r2SCAN meta-GGA gives SnHgLi2Te4 (I-42m, tetragonal) a V/N of 33.0 Å³/atom.
r2SCAN meta-GGA gives In6TeO12 (R-3, rhombohedral) a V/N of 12.3 Å³/atom.
HSE06 hybrid DFT gives BaSrLuBiO6 (P21) a V/N of 15.0 Å³/atom.
r2SCAN meta-GGA predicts that Fe9Hf2Th (R-3m, rhombohedral) has a V/N of 14.8 Å³/atom.
Experiment gives Cd4RbAs3 (R-3m) a volume of 26.70 Å³/atom (200 K, diffraction). r2SCAN+rVV10 predicts that Cd4RbAs3 (R-3m, rhombohedral) has a V/N of 26.7 Å³/atom.
r2SCAN meta-GGA predicts that GaZr2N (P63/mmc, hexagonal) has a V/N of 16.1 Å³/atom.
r2SCAN meta-GGA gives Ag3MgY2 (P-3m1, trigonal) a V/N of 22.1 Å³/atom.
r2SCAN+rVV10 predicts that Bi3GeS6 (Cmc21) has a V/N of 25.0 Å³/atom.
r2SCAN+D4 gives Sc4SbTe3 (I4/mmm, tetragonal) a V/N of 25.2 Å³/atom.
r2SCAN meta-GGA predicts that SrCa3O4 (Pm-3m) has a V/N of 14.7 Å³/atom.
r2SCAN meta-GGA predicts that La3AlC3 (Pnma) has a V/N of 18.6 Å³/atom.
In experiments on K4BeP2 (R-3m), the volume is 32.36 Å³/atom (diffraction). HSE06+D3 predicts that K4BeP2 (R-3m) has a V/N of 29.9 Å³/atom.
r2SCAN+U gives Ba2LaCu2NbO8 (Ima2) a V/N of 13.6 Å³/atom.
r2SCAN+rVV10 gives Ni2ErP2 (I4/mmm, tetragonal) a V/N of 13.5 Å³/atom.
HSE06 hybrid DFT predicts that GaHg2AgS4 (I-42m, tetragonal) has a V/N of 23.8 Å³/atom.
r2SCAN+rVV10 gives Cu2SiTe2Se (Imm2, orthorhombic) a V/N of 23.8 Å³/atom.
HSE06 hybrid DFT gives TlAs3O8 (P-3, trigonal) a V/N of 15.2 Å³/atom.
r2SCAN meta-GGA predicts that PbSc2P (R-3m, rhombohedral) has a V/N of 22.3 Å³/atom.
r2SCAN meta-GGA gives GaNiSm (P-62m, hexagonal) a V/N of 18.3 Å³/atom.
r2SCAN meta-GGA gives Zr3Hf (P63/mmc, hexagonal) a V/N of 23.2 Å³/atom.
Experimentally, Ba3V2O8 (R-3m) has a volume of 15.88 Å³/atom (diffraction). HSE06 hybrid DFT gives Ba3V2O8 (R-3m) a V/N of 15.9 Å³/atom.
r2SCAN+rVV10 gives Mo2TeSe3 (Pbcm, orthorhombic) a V/N of 22.0 Å³/atom.
r2SCAN+rVV10 predicts that In2Ca5Sb6 (Pbam, orthorhombic) has a V/N of 30.2 Å³/atom.
r2SCAN meta-GGA gives Cd8Ag3Ba3 (Immm, orthorhombic) a V/N of 27.0 Å³/atom.
r2SCAN meta-GGA predicts that Y3Rh2Cu (P4/mmm) has a V/N of 20.3 Å³/atom.
Experiment gives ZrSe3 (P21/m) a volume of 23.89 Å³/atom (diffraction). r2SCAN+rVV10 predicts that ZrSe3 (P21/m) has a V/N of 24.1 Å³/atom.
r2SCAN meta-GGA predicts that FeVAs2 (Pmc21, orthorhombic) has a V/N of 15.5 Å³/atom.
r2SCAN meta-GGA gives CaPd2Al (P63/mmc) a V/N of 19.5 Å³/atom.
optB86b-vdW predicts that HfTe4 (P21/m, monoclinic) has a V/N of 32.6 Å³/atom.
r2SCAN meta-GGA predicts that Co2LaGe2 (I4/mmm, tetragonal) has a V/N of 17.4 Å³/atom.
vdW-DF3-opt2 gives Hf3B4 (Immm) a V/N of 11.5 Å³/atom.
r2SCAN meta-GGA predicts that AcFe4Al8 (I4/mmm) has a V/N of 15.7 Å³/atom.